HSE predicts that nickel monoboride (NiB) in P2₁/m, no. 11 has an atomic volume of 7.8 Å³ per atom. When NiB (Cmcm) is measured, the volume is 8.02 Å³/atom (diffraction).
DFT-LDA predicts that Sr₆AsN in C2/m, no. 12 has an atomic volume of 34.9 Å³ per atom.